Computed values

Task: estimate the vdW-DF2 result for xenotime terbium phosphate.
Answer: isotropic shear modulus 59.4 GPa, isotropic Young's modulus 155 GPa, isotropic Poisson's ratio 0.307, elastic constant C11 253 GPa, elastic constant C12 24.7 GPa and elastic constant C13 88.7 GPa

Experimentally, RbCl (Fm-3m) has a band gap of 8.3 eV.
Task: estimate the DD-RSH-CAM with spin-orbit coupling result for B1 rubidium chloride (geometry: r2SCAN-rVV10).
Answer: theoretical band gap 8.9 eV

Task: estimate the optB88-vdW result for rock-salt lanthanum monotelluride.
Answer: elastic constant C33 148 GPa, elastic constant C44 8.2 GPa and elastic constant C66 8.2 GPa

Task: estimate the r2SCAN-L result for tetragonal Hf-Au compound Hf₂Au in #139.
Answer: formation energy -0.4 eV/atom

Task: estimate the BLYP result for palladium (Pd).
Answer: magnetic moment 0.3 μB/atom

When Pd3Pb (Pm-3m) is measured, the formation enthalpy is -118.4 kJ/mol (high-temperature direct synthesis calorimetry).
Q: What does HSE06+D3 give for L12 Pd₃Pb?
A: The formation energy is -0.5 eV/atom.

Task: estimate the RPBE result for orthorhombic Cs₂AgF₄ (cesium silver fluoride) in #64.
Answer: spin moment of Ag 0.50 μB

Experimentally, Ba0.6Sr0.4TiO3 (alloy, Pm-3m) has an optical gap of 3.1 eV (ceramic, UV-vis absorption).
Q: What does r2SCAN+D4 give for monoclinic Ba₃Sr₂Ti₅O₁₅ (barium strontium titanium oxide) in #12?
A: The theoretical band gap is 2.2 eV.

Task: estimate the r2SCANh result for rhombohedral PdCrO₂ (palladium chromium oxide) in #166 (remark: in its own antiferromagnetic order).
Answer: magnetic moment 0.0 μB/atom

As measured, EuF2 (Fm-3m) has a zone-centre LO phonon of 347 cm⁻¹ (fluorite, 298 K).
Q: What does rev-vdW-DF2 give for cubic europium(II) fluoride (remark: the same as without the splitting, since it is a metal in rev-vdW-DF2)?
A: The highest phonon at Γ with LO-TO splitting is 278 cm⁻¹.

Experiment gives Cs2Cd3Te4 (Ibam) a band gap of 2.45 eV (single crystal, direct, undoped).
Q: What does G₀W₀@r2SCAN, plus r2SCAN's shift by spin-orbit coupling give for orthorhombic Cs₂Cd₃Te₄ (cesium cadmium telluride) in #72 (geometry: r2SCAN-rVV10)?
A: The theoretical least direct gap is 2.76 eV.

When AgBiP2Se6 (R-3) is measured, a = 6.652, c = 39.615 Å (293 K, diffraction).
Q: What does PBE0 give for rhombohedral AgBiP₂Se₆ in #148?
A: The lattice constant a is 6.711 Å and the lattice constant c is 44.676 Å.

Task: estimate the GGA-PBEsol result for Mn2Al3Si3O11(OH)3 in P21/m.
Answer: spin moment of Mn 4.12 μB

Measurements on LiF (Fm-3m) find a bulk modulus of 67 GPa (cubic, polycrystal, 293 K).
Task: estimate the optB86b-vdW result for LiF in Fm-3m.
Answer: bulk modulus 70 GPa

Experimentally, Cs2AgBiCl6 (Fm-3m) has a C44 of 8.6 GPa (give or take 1, at 293 K, by Brillouin light scattering, on a single crystal).
Q: What does RPBE give for cesium silver bismuth chloride double perovskite?
A: The elastic constant C33 is 17.0 GPa, the elastic constant C44 is 7.0 GPa and the elastic constant C66 is 7.0 GPa.

Experimentally, Cr5B3 (I4/mcm) has a formation enthalpy of -248.9 kJ/mol (tetragonal, 298 K).
Q: What does r2SCANh give for tetragonal Cr₅B₃ (chromium boride) in #140?
A: The formation energy is 0.0 eV/atom.